DFT results

TaNbC [P3m1], P3m1 order with 50% unlike pairs | MS2 | DOS near E_F (about ±0.4 eV) 0.321 states/eV per atom
Zn2SSe [F-43m] | PBEsol (remark: doubtful: it includes the strain energy of another functional's geometry) | energy relative to the R3m ordering 0.064 meV atom⁻¹
HfTiSi2 [Pmc21], -1.5% biaxial strain in the (001) plane | PBE | DOS near E_F (about ±0.2 eV) 0.287 states/eV per atom | strain-induced change in total energy 6.524 meV atom⁻¹ | average in-plane stress (tensile positive) -4.223 GPa
Se (selenium) [C2/m], at 2 GPa | PBE+D3 | cell volume per atom 22 A^3/atom; vs measured: Se (P21/c) at ambient pressure: volume = 30.13 Å³/atom (diffraction)
Mn4P [Pm-3m] | PBEsol (remark: not the ground state) | net magnetic moment μ 2.5 μ_B/atom
WS2 [Fd-3m] | TPSS | DOS near E_F (about ±0.4 eV) 0.464 states/eV per atom
CdPbSSe [Pmm2] | r2SCANh | theoretical electronic band gap 1.6 eV
LuYAl2O6 [Imm2] | PBE | cell volume per atom 10 A^3/atom
TiSiC2 [Cm], -1.2% biaxial strain in the (001) plane | PET-OMat-S (machine-learned potential) | cell volume per atom 12 A^3/atom
SnSi3 [P3m1], -0.8% uniaxial strain along [11-20] | PBE0 (remark: doubtful: it includes the strain energy of another functional's geometry) | strain-induced change in total energy 2.220 meV atom⁻¹
LaBiAl2O6 [I-42m], -1.5% biaxial strain in the (001) plane | PBE | perpendicular strain ε_⊥ along the (001) normal 1.354 %
MnZrO3 [R-3] | PBEsol | highest spin magnetic moment among all atomic sites 4.378 Bohr magnetons
K2HgZnAs2 [P-6m2] | r2SCAN | cell volume per atom 28 A^3/atom
LaYO3 (lanthanum yttrium oxide) [P3m1], -3.6% biaxial strain in the (11-20) plane, other dimensions held | PBE (remark: without LO-TO splitting) | highest Γ-point phonon frequency 509 cm-1
rutile titanium dioxide [P42/mnm] | PET-MAD-S 1.6 (machine-learned potential) | elastic constant C44 122.2 GPa | VRH Poisson's ratio 0.270; vs measured: C44 = 125 GPa (rutile, single crystal, 293 K), Poisson's ratio = 0.28 (rutile)
AuAgBr2 [R3m] | PBEsol | theoretical electronic band gap 0.0 eV
B20 CoSi [P213], +2.4% biaxial strain in the (001) plane | PBEsol | strain-induced change in total energy 15.50 meV atom⁻¹ | average in-plane stress (tensile positive) 9.499 GPa
A15 Nb3Sb, +1.6% biaxial strain in the (001) plane, other dimensions held | PBEsol (remark: doubtful) | DOS near E_F (about ±0.2 eV) 0.491 states/eV per atom
CuAu-ordered InGaP2 [P-4m2] | GW (G₀W₀@PBE) | theoretical electronic band gap 1.3 eV; vs measured: Ga0.5In0.5P (alloy, F-43m): band gap = 1.9 eV (298 K, direct, random alloy (disordered Ga/In))
Cr3ZnN [Pm-3m] | PET-OMat-S (machine-learned potential) | compression modulus 153 GPa
Ru4GeSi [P-6m2] | PBEsol | net magnetic moment μ 0.2 μ_B/atom
GeSiO4 [Cc], +1% biaxial strain in the (100) plane | r2SCAN (remark: doubtful) | reciprocal of the direction-averaged inverse hole effective mass 7.981 m_e
SrMnO3 [Pm-3m] | SevenNet-l3i5 (machine-learned potential) (remark: not the ground state) | G_VRH 69.38 GPa | polycrystalline Young's modulus (Hill) 167.0 GPa | elastic constant C11 159.0 GPa | elastic constant C12 61.17 GPa | elastic constant C44 87.67 GPa | VRH Poisson's ratio 0.203
Zr2NbC [P63/mmc] | PET-OMat-S (machine-learned potential) | elastic constant C44 20.84 GPa | VRH Poisson's ratio 0.413 | isotropic aggregate V_P 4.992 km s⁻¹ | v_t (polycrystal) 1.921 km s⁻¹ | Θ_D (elastic) 250.3 K